SiO₂ (P3₁21, trigonal), external pressure of 5 GPa by PW91 → volume 11.9 Å³/atom; vs lab value: SiO2 (P3121) at ambient pressure: volume 12.56 Å³/atom (diffraction)
Y₃TlZnP₄ (P4̄3m, cubic), +1.6% equibiaxial strain in (001), other strain components zero by PBE → lowest optical phonon at the zone centre (negative if imaginary) 47.08 cm⁻¹, mean electronic relative permittivity 8.193
2H-CuAlO₂ (P6₃/mmc, hexagonal) by PBEsol → elastic constant C33 580.1 GPa, elastic constant C44 38.06 GPa, Poisson's ratio (Hill average) 0.304, longitudinal speed of sound in a polycrystal 7.544 km/s, transverse speed of sound in a polycrystal 4.006 km/s, elastic Debye temperature 620.2 K
cubic SrF₂ (Fm3̄m, cubic) by PBEsol → hole mass (harmonic mean over directions) 2.101 m_e
w-BN (P63mc), +1.6% biaxial strain in the (11-20) plane, other dimensions held by PBEsol → mean distance to the nearest neighbour 1.569 Å, shortest distance from N to its first shell of neighbours 1.569 Å, longest distance from N to its first shell of neighbours 1.601 Å
InI (Cmcm, orthorhombic) by r²SCAN → volume 37.9 Å³/atom; vs lab value: volume 37.20 Å³/atom (diffraction)
ordered Sc₀.₅In₀.₅N (Pmn2₁, orthorhombic), +2.4% [001] uniaxial strain by r2SCAN+D3(BJ) → static permittivity 11.7
ordered CdSe₀.₅Te₀.₅ (P3m1, trigonal) by PBE → calculated band gap 0.26 eV
HfZrNi₆B (P4mm, tetragonal) by vdW-DF-cx (remark: doubtful: it includes the strain energy of another functional's geometry) → energy of formation -0.48 eV/atom
ordered Si₀.₅Ge₀.₁₂₅Sn₀.₃₇₅ (Cm, monoclinic), +2.4% equibiaxial strain in (001), other strain components zero by PBE → mean distance to the nearest neighbour 2.547 Å, shortest distance from Ge to its first shell of neighbours 2.528 Å, longest distance from Ge to its first shell of neighbours 2.685 Å
NaP (P4/mmm, tetragonal) by SCAN → density of states within about 0.2 eV of the Fermi level 0.259 states/eV per atom, mean Fermi velocity 11.38 10⁵ m/s
ordered In₀.₈Al₀.₂P (R3m, rhombohedral), -2% [0001] uniaxial strain by GFN1-xTB (tight binding) → volume 25.2 Å³/atom